First-principles data

Q: What does r²SCAN give for SrCrN2 (Cmce, #64)?
A: The Bader volume averaged over Sr sites is 17.7 Å³, the Bader volume averaged over Cr sites is 8.9 Å³ and the Bader volume averaged over N sites is 15.9 Å³.

Q: What does r2SCAN+rVV10 give for Y6Sb2AsTe3 (C2/m, #12)?
A: The bare intraband plasma frequency ħω_p is 3.08 eV, the smallest principal value of unscreened ħω_p is 2.67 eV, the lowest-energy plasmon is 1.43 eV, the width of the transparent region above the plasmon frequency is 0.00 eV, the opaque-surface solar absorptance α_sol is 60 % and the daylight transmission at 10 nm thickness is 55 %.

Q: What does r²SCAN give for Sc5Co4Sn (P4/mmm, #123)?
A: The real part of the dielectric function at 633 nm is 8.3 and the imaginary relative permittivity (2nk) at 633 nm is 18.

Q: What does r²SCAN give for Sr2Ni3GaGe4 (P-4m2, #115)?
A: The 3d-projected electron count per Ni site in the occupied bands is 8.9, the band center ε_3d − EF of occupied Ni states is -1.83 eV, the 4s-projected electron count per Ga site in the occupied bands is 1.1, the band center ε_4s − EF of occupied Ga states is -7.34 eV, the 4p-projected electron count per Ga site in the occupied bands is 2.3 and the band center ε_4p − EF of occupied Ga states is -4.26 eV.

Task: estimate the r2SCAN+rVV10 result for TlAc2AgS4 (Cmcm, #63).
Answer: mean atomic volume 28.7 A^3/atom

Task: estimate the r²SCAN result for Fe2NiAl4 (I4/mmm, #139).
Answer: highest spin moment in any atom-centred sphere 2.01 μ_B, average spin splitting in the highest 1 eV of occupied states 0.072 eV, average spin splitting in the lowest 1 eV of unoccupied states 0.11 eV, maximum current spin polarization 31 % and ΔE (lowest non-altermagnetic order minus lowest altermagnetic order) 124 meV per magnetic atom

Q: What does r²SCAN give for NbCoRu (P6_3/mmc, #194)?
A: The worst-axis resistivity scaling figure of merit ρ0 × λ is 13.0 ×10⁻¹⁶ Ω m².

Q: What does r²SCAN give for SrCa2Ag3 (P4/mmm)?
A: The bare plasma frequency ωpl is 5.50 eV, the rms electron group velocity at EF is 6.30 ×10⁵ m/s, the ρ0λ product is 11.4 ×10⁻¹⁶ Ω m², the smallest principal plasma frequency is 5.20 eV, the ħω_p (max) is 5.65 eV and the resistivity–mean free path product along the best axis is 10.9 ×10⁻¹⁶ Ω m².

Q: What does r2SCAN+U give for Ca2FeVO6 (P21/c)?
A: The elastic stiffness C44 is 117 GPa, the elastic stiffness C55 is 104 GPa, the elastic stiffness C66 is 91.2 GPa, the elastic stiffness C15 is 1.1 GPa, the elastic stiffness C25 is -2.7 GPa and the elastic stiffness C35 is 5.0 GPa.

Q: What does r²SCAN give for Y4Au5In (P4/mmm)?
A: The bare plasma frequency ωpl is 4.55 eV, the rms electron group velocity at EF is 5.74 ×10⁵ m/s, the ρ0λ product is 14.7 ×10⁻¹⁶ Ω m², the smallest principal plasma frequency is 3.81 eV, the ħω_p (max) is 4.88 eV and the resistivity–mean free path product along the best axis is 12.7 ×10⁻¹⁶ Ω m².

Task: estimate the r2SCAN+rVV10 result for La6Ir2AsSe3 (C2/m, #12).
Answer: E_form -1.70 eV atom⁻¹

Task: estimate the r²SCAN result for LaIrSi (P2_13, #198) (remark: metallic, and in good metals electrons carry most of the heat).
Answer: electron thermal conductivity ke at room temperature (WF law) 13 W/m-K, ratio of bulk modulus to shear modulus 5.04, longitudinal wave velocity 4.05 km s⁻¹, transverse sound velocity 1.61 km s⁻¹, average elastic wave velocity vm 1.82 km s⁻¹, TD 193 K and minimum lattice thermal conductivity 0.52 W/m-K
In the lab, it shows a Debye temperature of 205 K (polycrystal, calorimetric, T^3 term of the low-temperature heat capacity).